Simulation summary

compound & space group & system & method & remark & result & lab value \\
\hline
MnGe & Pm-3m & on the lattice of MnSi & r2SCAN+SOC & - & mean density of states in a window of roughly ±0.2 eV centred on E$_F$ 0.801 states/eV per atom; maximum site-projected spin moment 0.911 Bohr magnetons; largest single-atom μ$_{orb}$ (magnitude) 0.016 Bohr magnetons & unstrained MnGe (B20, P213): ordered moment 1.81 μB (for Mn, neutron powder diffraction) \\
TaGe & Fm-3m & - & WC & - & mean density of states in a window of roughly ±0.2 eV centred on E$_F$ 0.625 states/eV per atom; average electron speed at the Fermi level 5.876 10⁵ m/s; G$_H$ 64.85 GPa; isotropic Young's modulus in the Voigt–Reuss–Hill (VRH) scheme 172.0 GPa; elastic tensor component C$_{11}$ 401.5 GPa; elastic tensor component C$_{12}$ 46.33 GPa & - \\
LaCu$_2$NaSb$_2$ & P-3m1 & - & revTPSS & - & mean density of states in a window of roughly ±0.2 eV centred on E$_F$ 0.146 states/eV per atom & - \\
Ta2GaC MAX phase & P63/mmc & +0.75% uniaxial strain along [1-100] & r2SCAN-L & - & mean density of states in a window of roughly ±0.2 eV centred on E$_F$ 0.389 states/eV per atom & - \\
Zr$_6$C$_2$N & P-31m & - & HSE06 & - & mean density of states in a window of roughly ±0.2 eV centred on E$_F$ 0.674 states/eV per atom & - \\
InHfTi & P4/nmm & - & PBEsol & - & mean density of states in a window of roughly ±0.2 eV centred on E$_F$ 0.987 states/eV per atom & - \\
AgPt$_7$ & Fm-3m & - & LDA & - & mean density of states in a window of roughly ±0.2 eV centred on E$_F$ 1.364 states/eV per atom & - \\
V$_2$W$_2$CN$_3$ & Cmmm & - & MVS & - & mean density of states in a window of roughly ±0.2 eV centred on E$_F$ 0.693 states/eV per atom & - \\
LaCuPb & P63mc & +1.5% biaxial strain in the (10-10) plane & vdW-DF2 & - & mean density of states in a window of roughly ±0.2 eV centred on E$_F$ 0.249 states/eV per atom & - \\
MnFe & Pm-3m & - & LDA & - & mean density of states in a window of roughly ±0.2 eV centred on E$_F$ 1.276 states/eV per atom; average electron speed at the Fermi level 2.893 10⁵ m/s; spin polarisation of the electronic states near the Fermi level 52.64 %; maximum site-projected spin moment 1.565 Bohr magnetons & - \\
Ti4CrMoFe2 & P4/mmm & - & PBEsol & - & mean density of states in a window of roughly ±0.2 eV centred on E$_F$ 0.928 states/eV per atom; G$_H$ 74.82 GPa; isotropic Young's modulus in the Voigt–Reuss–Hill (VRH) scheme 198.8 GPa; elastic tensor component C$_{11}$ 289.6 GPa; elastic tensor component C$_{12}$ 167.7 GPa; elastic tensor component C$_{13}$ 127.3 GPa & - \\
D022 Ni$_3$Nb & - & (001) biaxial strain, ε$_∥$ = +1.5%, ε$_⊥$ = 0 & TM & - & mean density of states in a window of roughly ±0.2 eV centred on E$_F$ 0.439 states/eV per atom; average electron speed at the Fermi level 3.874 10⁵ m/s & - \\
GaCo$_2$Zr Heusler alloy & - & - & PBEsol+SOC & - & mean density of states in a window of roughly ±0.2 eV centred on E$_F$ 0.486 states/eV per atom; maximum site-projected spin moment 0.558 Bohr magnetons; largest single-atom μ$_{orb}$ (magnitude) 0.018 Bohr magnetons & - \\
YCa$_2$O$_3$ & P-3m1 & - & HISS & - & mean density of states in a window of roughly ±0.2 eV centred on E$_F$ 0.155 states/eV per atom; G$_H$ 92.28 GPa; isotropic Young's modulus in the Voigt–Reuss–Hill (VRH) scheme 226.0 GPa; elastic tensor component C$_{11}$ 255.1 GPa; elastic tensor component C$_{12}$ 73.10 GPa; elastic tensor component C$_{13}$ 80.07 GPa & - \\
Al$_4$Cu$_5$Pt & P3m1 & - & r2SCAN & doubtful & mean density of states in a window of roughly ±0.2 eV centred on E$_F$ 0.287 states/eV per atom & - \\
NiIrHf & Cmcm & - & HISS & - & mean density of states in a window of roughly ±0.2 eV centred on E$_F$ 0.450 states/eV per atom & - \\
Hf$_2$S (dihafnium sulfide) & P6$_3$/mmc & uniaxial strain ∥ [1-100]: -0.8% & HSE12s+SOC & doubtful & mean density of states in a window of roughly ±0.2 eV centred on E$_F$ 0.377 states/eV per atom & - \\
ordered In$_{0.5}$Al$_{0.5}$Se & P4/mmm & - & LDA & - & mean density of states in a window of roughly ±0.2 eV centred on E$_F$ 0.457 states/eV per atom; average electron speed at the Fermi level 8.166 10⁵ m/s & - \\
ReF$_6$ (rhenium hexafluoride) & R-3 & - & LDA & - & mean density of states in a window of roughly ±0.2 eV centred on E$_F$ 1.001 states/eV per atom; spin polarisation of the electronic states near the Fermi level 96.11 %; maximum site-projected spin moment 0.683 Bohr magnetons & - \\
NiSc$_5$Mg$_4$ & P4/mmm & uniaxial strain ∥ [001]: +2% & LDA & - & mean density of states in a window of roughly ±0.2 eV centred on E$_F$ 1.034 states/eV per atom; strain energy E$_s$ 0.909 meV per atom; uniaxial stress σ (positive in tension) 0.715 GPa & - \\
AuNb & P4/mmm & (001) in-plane biaxial strain of +1% & HSE06 & - & mean density of states in a window of roughly ±0.2 eV centred on E$_F$ 0.582 states/eV per atom; average electron speed at the Fermi level 6.870 10⁵ m/s; strain energy E$_s$ 3.483 meV per atom; mean in-plane normal stress in the tension-positive convention 3.009 GPa & - \\
Co$_3$MoSiGe$_3$ & P1 & pressurized to 2.5 GPa & r2SCAN & - & mean density of states in a window of roughly ±0.2 eV centred on E$_F$ 0.755 states/eV per atom & - \\
PtCo$_2$IrSi$_4$ & Pmmm & - & MVS & - & mean density of states in a window of roughly ±0.2 eV centred on E$_F$ 0.362 states/eV per atom; spin polarisation of the electronic states near the Fermi level -0.98 %; maximum site-projected spin moment 0.924 Bohr magnetons & - \\
Pb$_2$Rh$_3$S$_2$ & R-3m & (0001) biaxial strain, ε$_∥$ = +1.6%, ε$_⊥$ = 0 & r2SCAN & - & mean density of states in a window of roughly ±0.2 eV centred on E$_F$ 0.574 states/eV per atom; strain energy E$_s$ 7.054 meV per atom; mean in-plane normal stress in the tension-positive convention 3.433 GPa & - \\